{"formula": "monoclinic NbFeIrNi", "sg": "P2/m, #10", "xc": "PBEsol", "atomic volume [A^3/atom]": 13.0}
{"formula": "monoclinic Nb6Cr", "sg": "C2/m, #12", "case": "+1% uniaxial deformation along [100]", "xc": "HSE12s", "atomic volume [A^3/atom]": 17.0}
{"formula": "orthorhombic HfTiC", "sg": "Fmmm, #69", "xc": "PET-OMat-S (machine-learned potential)", "atomic volume [A^3/atom]": 13.3}
{"formula": "hexagonal Co3N", "sg": "P6322, #182", "case": "-0.75% uniaxial deformation along [0001]", "xc": "HSE06", "remark": "doubtful", "atomic volume [A^3/atom]": 11.1}
{"formula": "tetragonal Na2BaSiTe4", "sg": "I-42m, #121", "xc": "PET-OMAD-S+D3(BJ) (machine-learned potential)", "atomic volume [A^3/atom]": 31.8}
{"formula": "Zn3AsBrCl2", "sg": "Pm", "xc": "PBEsol", "atomic volume [A^3/atom]": 25.2}
{"formula": "cubic CaYCd2", "sg": "Fm-3m, #225", "xc": "HSE06", "atomic volume [A^3/atom]": 27.1}
{"formula": "rhombohedral VB2", "sg": "R-3m, #166", "case": "+0.8% uniaxial deformation along [0001]", "xc": "SevenNet-0 (machine-learned potential)", "atomic volume [A^3/atom]": 8.6, "measured": "unstrained VB2 (P6/mmm): volume = 7.82 Å³/atom (diffraction)"}
{"formula": "Nb2Co", "sg": "I4/mcm", "xc": "r2SCAN", "atomic volume [A^3/atom]": 15.4}
{"formula": "Pb2Cd2S3Te", "sg": "Pm", "case": "+1.5% uniaxial strain along [010]", "xc": "HSE06", "atomic volume [A^3/atom]": 30.8}
{"formula": "rhombohedral BaRuAs2", "sg": "R-3m, #166", "xc": "r2SCAN", "atomic volume [A^3/atom]": 22.7}
{"formula": "Ba2SrNa", "sg": "F-43m", "xc": "rev-vdW-DF2", "atomic volume [A^3/atom]": 53.1}
{"formula": "hexagonal ordered CaCuP0.5As0.5", "sg": "P-6m2, #187", "case": "+0.8% uniaxial deformation along [1-100]", "xc": "MACE-MPA-0 (machine-learned potential)", "atomic volume [A^3/atom]": 19.6}
{"formula": "trigonal In4Al2P3Sb3", "sg": "P3m1, #156", "case": "-0.8% uniaxial deformation along [11-20]", "xc": "r2SCAN", "atomic volume [A^3/atom]": 28.4}
{"formula": "trigonal Ta3W2Ti", "sg": "P3m1, #156", "xc": "LDA", "atomic volume [A^3/atom]": 16.2}
{"formula": "β-GaSe", "sg": "P63/mmc", "case": "-0.75% uniaxial strain along [1-100]", "xc": "rVV10", "atomic volume [A^3/atom]": 25.6, "measured": "unstrained GaSe (P63/mmc): volume = 24.24 Å³/atom (diffraction)"}
{"formula": "tetragonal HfSe2", "sg": "I-42d, #122", "xc": "PET-MAD-S 1.6+D3(BJ) (machine-learned potential)", "atomic volume [A^3/atom]": 31.6}
{"formula": "rhombohedral CaNiLiGa", "sg": "R3m, #160", "xc": "PET-OMat-S (machine-learned potential)", "atomic volume [A^3/atom]": 19.0}
{"formula": "tetragonal Al2Se5", "sg": "I4/m, #87", "case": "+0.5% biaxial strain parallel to (001)", "xc": "PBEsol", "atomic volume [A^3/atom]": 23.8}
{"formula": "GaAl2P2Sb", "sg": "Imm2", "xc": "PBEsol", "atomic volume [A^3/atom]": 22.9}
{"formula": "hexagonal RuPd5", "sg": "P-62m, #189", "case": "+3% uniaxial deformation along [11-20]", "xc": "HSE06", "atomic volume [A^3/atom]": 14.7}
{"formula": "tetragonal KRh2P2", "sg": "I4/mmm, #139", "xc": "rVV10", "atomic volume [A^3/atom]": 20.3, "measured": "volume = 19.59 Å³/atom (diffraction)"}
{"formula": "hexagonal Sc3CoAl3Ge2", "sg": "P-62m, #189", "case": "+0.5% biaxial strain parallel to (10-10)", "xc": "LDA", "atomic volume [A^3/atom]": 16.0}
{"formula": "δ′-Ti2N", "case": "-1% biaxial strain parallel to (001)", "xc": "PBEsol", "atomic volume [A^3/atom]": 12.2, "measured": "unstrained Ti2N (I41/amd): volume = 12.58 Å³/atom (diffraction)"}